Mn2ZnS3 (space group C2/c) by vdW-DF2 (remark: not the ground state) -> density of states within about 0.4 eV of the Fermi level 0.498 states/eV per atom, spin polarisation near the Fermi level -24.18 %, largest spin moment on one atom 4.189 μB
NaLiBi₂O₆ (space group R3, #146) by PW91 (remark: doubtful) -> hole mass (harmonic mean over directions) 4.787 m_e
InP (space group P63mc), on the lattice of InAs by DFT-PBE -> shear modulus (Hill average) 27.80 GPa, Young's modulus (Hill average) 64.98 GPa, elastic constant C11 72.63 GPa, elastic constant C12 16.58 GPa, elastic constant C13 8.70 GPa, elastic constant C33 80.88 GPa; vs experimental value: unstrained InP (F-43m): shear modulus = 34.3 GPa (isotropic average of measured elastic constants), Young's modulus = 86 GPa
T2-MgAl₂C₂ (space group P3̄m1, #164), +1.2% equibiaxial strain in (0001) by GLLB-SC -> computed band gap 3.1 eV
In3GaN4 (space group P3m1), +2% biaxial strain in the (0001) plane by DFT-PBE -> lattice constant a 3.563 Å, lattice constant c 11.22 Å, density 6.328 g/cm³, mean distance to the nearest neighbour 2.116 Å, shortest distance from N to its first shell of neighbours 1.956 Å, longest distance from N to its first shell of neighbours 2.209 Å
SiGe (space group Pm, #6) by Tersoff (force field) -> energy relative to the wurtzite structure -0.68 meV/atom
chalcopyrite zinc germanium arsenide by CHGNet 0.3.0 (machine-learned potential) -> lowest optical phonon at the zone centre (negative if imaginary) 22.49 cm⁻¹
cubic sodium selenoantimonate, +1% equibiaxial strain in (001) by MACE-MPA-0 (machine-learned potential) -> lowest optical phonon at the zone centre (negative if imaginary) 49.16 cm⁻¹
Pd₄VSi (space group Pmmn, #59) by DFT-PBE (remark: not the ground state) -> net moment 0.3 μB/atom
NbSiC2 (space group P3m1), +1.5% uniaxial strain along [1-100] by DFT-PBEsol -> density of states within about 0.4 eV of the Fermi level 0.406 states/eV per atom, energy relative to the unstrained cell 2.301 meV/atom, uniaxial stress, positive in tension 4.326 GPa
PtPd₂IrSi₄ (space group Pm, #6) by DFT-PBEsol -> energy of formation -0.7 eV/atom
Ga4Al2P5As (space group Pmm2), -1.5% uniaxial strain along [010] by DFT (r2SCAN) -> computed smallest direct gap 1.744 eV
Ba₂CaTi₃O₉ (space group Cmmm, #65) by MACE-MPA-0+D3(BJ) (machine-learned potential) (remark: without LO-TO splitting) -> top optical phonon 790 cm-1
HfGe2TiO8 (space group Pmm2), +3% uniaxial strain along [010] by optB88-vdW (remark: doubtful) -> hole mass (harmonic mean over directions) 3.168 m_e
Rb4PtPdF12 (space group R-3m) by DFT-PBEsol -> computed smallest direct gap 1.626 eV
silica (space group Ima2, #46), under 16 GPa pressure by PET-OMAD-S (machine-learned potential) -> volume 11 Å³/atom; vs experimental value: SiO2 (P3221) at ambient pressure: volume = 12.56 Å³/atom (diffraction)